Calculated properties

r2SCAN gives Rh3Sn (No. 194) a shear modulus of 81.8 GPa, a Young's modulus of 219 GPa, a Poisson ratio of 0.34, a density of 11.7 g/cm³, a hydrostatic bulk modulus of 223 GPa and a universal anisotropy index of 0.49.
r2SCAN predicts that calcium hexaborate (CaB6O10) (No. 14) has a shear modulus of 39.9 GPa, a Young's modulus of 101 GPa, a Poisson ratio of 0.26, a density of 2.54 g/cm³, a hydrostatic bulk modulus of 69.2 GPa and a universal anisotropy index of 1.1. In experiments on CaB6O10 (P21/c), the density is 2.546 g/cm³ (single crystal, X-ray density, X-ray diffraction).
r2SCAN predicts that Ca4AgSnN2 (No. 38) has a shear modulus of 30.2 GPa, a Young's modulus of 75.9 GPa, a Poisson ratio of 0.26, a density of 4.05 g/cm³, a hydrostatic bulk modulus of 51.5 GPa and a universal anisotropy index of 0.35.
r2SCAN predicts that BaCoRhAs2 (No. 119) has a shear modulus of 35.6 GPa, a Young's modulus of 91.6 GPa, a Poisson ratio of 0.29, a density of 7.11 g/cm³, a hydrostatic bulk modulus of 71.6 GPa and a universal anisotropy index of 0.43.
r2SCAN predicts that yttrium dititanate (Y2Ti2O7) (No. 12) has a shear modulus of 37.9 GPa, a Young's modulus of 104 GPa, a Poisson ratio of 0.36, a density of 3.95 g/cm³, a hydrostatic bulk modulus of 125 GPa and a universal anisotropy index of 1.2. In the lab, Y2Ti2O7 (Fd-3m) shows a bulk modulus of 204 GPa (high-pressure X-ray diffraction). In the lab, Y2Ti2O7 (pyrochlore, Fd-3m) shows a density of 5.03 g/cm³ (directly measured density).
r2SCAN gives CaRhAu (No. 74) a shear modulus of 46.0 GPa, a Young's modulus of 122 GPa, a Poisson ratio of 0.32, a density of 9.81 g/cm³, a hydrostatic bulk modulus of 115 GPa and a universal anisotropy index of 0.61.
r2SCAN predicts that Co24Pt5 (I-43m) has a shear modulus of 67.8 GPa, a Young's modulus of 185 GPa, a Poisson ratio of 0.36, a density of 11.8 g/cm³, a hydrostatic bulk modulus of 223 GPa and a universal anisotropy index of 0.62.
r2SCAN predicts that SrPtAsO6 (No. 149) has a shear modulus of 40.2 GPa, a Young's modulus of 108 GPa, a Poisson ratio of 0.34, a density of 6.27 g/cm³, a hydrostatic bulk modulus of 106 GPa and a universal anisotropy index of 2.5.